* MgBe3O4(010) surface (#8), 5.7 Å thick: GGA-PBE surface energy σ 0.83 J m-2
* HfTiO4 (Cm), N substituting for O (next to 1 Hf and 2 Ti), 12.5% N: rSCAN computed largest energy gap near the Fermi level 1.383 eV, computed E_LUMO − E_HOMO 1.115 eV; vs observed: HfTiO4 (orthorhombic, Pbcn): optical gap 3.42 eV (film, as deposited, indirect allowed transition, XPS Hf:Ti 0.48:0.52, optical absorption)
* berndtite (tin disulfide) (#164), 2D slab, 2 monolayers: r2SCAN+D3(BJ) ionization energy 7.03 eV; vs observed: SnS2 (P-3m1): ionisation energy 6.44 eV (single crystal, 300 K, slight surface contamination, possible band bending, XPS)
* CdZnSeTe (P3m1), neutral Cd-on-Te antisite, 36-atom cell, from the pure elements: GGA-PBE (remark: doubtful) formation energy E_f 3.10 eV
* Li3Al2GaO6 (#12): revPBE bulk elastic modulus 128 GPa
* Föppl-structure lithium peroxide, P on the O site (P_O), 1 out of 16: revPBE+D3(BJ) net spin magnetisation per cell 1 Bohr magnetons, maximum local spin moment 0.491 Bohr magnetons
* GaAs (I-4m2), Si substituting for Ga, under -2% of biaxial strain in the (001) plane, 12.5% Si: r2SCAN meta-GGA computed largest energy gap near the Fermi level 0.537 eV, computed E_LUMO − E_HOMO 0.000 eV; vs observed: undoped GaAs (phase not stated): band gap 1.42 eV (crystalline material)
* NiSi (nickel monosilicide) (#59), (010) facet, 16.3 Å thick: GGA-PBE computed bandgap energy 0.00 eV; vs observed: bulk NiSi (Pnma): band gap 0 eV (a metal, no gap)
* Ti2ReB2 (#127), neutral B self-interstitial (B_i), 30-atom host supercell: GGA-PBEsol max. displacement of host atoms 0.307 angstrom
* hcp cadmium(0001) surface, 15.9 Å thick: SCAN (remark: doubtful: the k-mesh, or the interpolation on it, may be too coarse) WF 4.00 eV; vs observed: Cd (P63/mmc): work function 4.1 eV (average value)
* LiAg2Cd (#225), neutral Li-on-Cd antisite defect (Li_Cd), 32-atom host supercell: GGA-PBE mean outward displacement of first-shell atoms from the defect site -0.118 angstrom, max. displacement of host atoms 0.118 angstrom
* Bi3SbSeTe5 (#8), 2D slab, 1-layer-thick film: PBE+D3(BJ) (remark: doubtful) harmonic mean of the directional hole effective masses 0.442 m_0
* ZrSiC2 (#186): GGA-PBEsol (remark: doubtful) static k value 20.1
* IrCoAl2 (#123): CHGNet 0.3.0 (machine-learned potential) average volume per atom 12.7 Å³/atom
* YSc2N3 (#15): r2SCAN meta-GGA formation energy per atom -2.10 eV per atom
* orthorhombic zinc silicon nitride(100) surface (#33), 13.1 Å thick: GGA-PBEsol computed bandgap energy 2.10 eV
* Li8S3O (#221), As on the O site (As_O), 1 out of 4: HSE06+D3(BJ) computed largest energy gap near the Fermi level 2.820 eV, computed E_LUMO − E_HOMO 0.000 eV, net spin magnetisation per cell 1 Bohr magnetons, maximum local spin moment 0.334 Bohr magnetons
* ZrTiN2 (#166): PET-OMAD-S (machine-learned potential) average volume per atom 10.5 Å³/atom
* TiPtSi2(010) surface (#31), 11.3 Å thick: GGA-PBEsol (remark: doubtful: it includes the strain energy of another functional's geometry) surface energy σ 1.74 J m-2
* TaMoSe3Te (#156), N on the Se site (N_Se) (site 1 of 3), 1 out of 12: PET-OMAD-S (machine-learned potential) (remark: doubtful: it includes the strain energy of another functional's geometry) substitution energy -0.10 eV
* germanium disulfide-II: PET-OMAD-S (machine-learned potential) average volume per atom 23.4 Å³/atom; vs observed: volume 22.88 Å³/atom (diffraction)
* Ga6P5N (#8), Zn on the Ga site (Zn_Ga) (site 2 of 4), 1 out of 18: PET-OMAD-S (machine-learned potential) substitution energy 0.30 eV
* WMo(010) surface (#65), 9.0 Å thick: PET-OMAD-S (machine-learned potential) surface energy σ 3.23 J m-2
* In5GaSe6 (Cm), sheet, 1 layer: PET-OMAD-S+D3(BJ) (machine-learned potential) formation energy per atom -0.33 eV per atom
* Mn2AlAs (P21), (100) surface, 9.4 Å film: r2SCAN meta-GGA net magnetization 1.46 μB/atom
* WVS4 (#187), Br on the S site (Br_S) (next to 3 V), dopant: Br, 25%: PBE+D3(BJ) (remark: doubtful) DOS within ~0.4 eV of EF 0.116 states/eV per atom
* Zr4CN3 (Pm-3m): r2SCAN meta-GGA (remark: doubtful: it includes the strain energy of another functional's geometry) formation energy per atom -1.79 eV per atom
* Hf2GeSiO8 (#82): PBE0@PBE computed largest energy gap near the Fermi level 7.287 eV, computed E_LUMO − E_HOMO 7.287 eV
* ZrSnS4 (#10), 2D slab, 1-layer-thick film: rev-vdW-DF2 CBM depth below vacuum 6.45 eV
* Ga2Al2SiO8(001) surface (#12), 22.4 Å thick: PBE0 CBM depth below vacuum 3.86 eV
* Ti2CN (P4/mmm), (110) surface, 4.2 Å film: GGA-PBEsol DOS within ~0.2 eV of EF 0.358 states/eV per atom
* delafossite LaCuO2(11-20) surface (#166), 5.8 Å thick: DFT-LDA CBM depth below vacuum 1.90 eV